Simulation summary

[GGA-PBEsol] TiW (Cmmm), -3% (001) biaxial strain: volume per atom = 15.2 Å^3/atom
[GGA-PBE] BiPTa2O4Se4 (Cm): computed minimum direct energy gap = 1.613 eV
[r²SCAN] Hf6C5N (P-3m1): computed VBM–CBM gap = 0.00 eV
[GGA-PBE] Nb (Im-3m), at 2 GPa: cell parameter a = 3.292 Å, ρ_calc = 8.647 g/cm³, mean nearest-neighbor separation = 2.851 Å, avg. NN distance at the Nb site (8 neighbors) = 2.851 Å [lab value: Nb (Im-3m) at ambient pressure: a = 3.3 Å (293 K, X-ray diffraction); Nb (bc cubic, Im-3m) at ambient pressure: density 8.57 g/cm³ (293 K)]
[r²SCAN] CrTaNbC3 (Amm2), ferromagnetic order: total magnetic moment per atom = 0.41 μB per atom
[PW91] Cd4ZnO5 (R-3m) (remark: doubtful: it includes the strain energy of another functional's geometry): enthalpy of formation = -1.14 eV per atom
[r²SCAN] CO2 (P6422): volume per atom = 8.1 Å^3/atom [lab value: CO2 (Pa-3): volume 14.82 Å³/atom (150 K, diffraction)]
[LDA] CaCoO2 (P4/mmm): total magnetic moment per atom = 0.48 μB per atom
[GGA-PBE] CdZnSi (P-6m2), at p = 4 GPa: cell parameter a = 4.177 Å, cell length c = 10.83 Å, ρ_calc = 6.266 g/cm³, mean nearest-neighbor separation = 2.589 Å, shortest Si nearest-neighbour distance = 2.411 Å, volumetric strain = -6.413 %
[r²SCAN] Co2PBi (P-6m2): computed VBM–CBM gap = 0.00 eV
[GW (G₀W₀@PBEsol)] wurtzite AlN: computed VBM–CBM gap = 5.76 eV [lab value: band gap 6.2 eV (wurtzite, 298 K)]
[GGA-PBEsol] TaMn3Zn4 (Cmmm), -0.75% (100) biaxial strain: total magnetic moment per atom = 0.96 μB per atom
[GGA-PBEsol] AlBiFe2O6 (C2/m) (remark: not the ground state): avg. NN distance at the Al site (6 neighbors) = 2.255 Å
[GGA-PBE] AlB2-type HfB2 (P6/mmm): volume per atom = 9.9 Å^3/atom [lab value: volume 9.90 Å³/atom (diffraction)]
[PBE0@PBE] K2PbWF12 (Cmmm): computed minimum direct energy gap = 5.444 eV
[GGA-PBE] Pb4SSeTe2 (Pmm2), +0.8% (010) biaxial strain: volume per atom = 32.3 Å^3/atom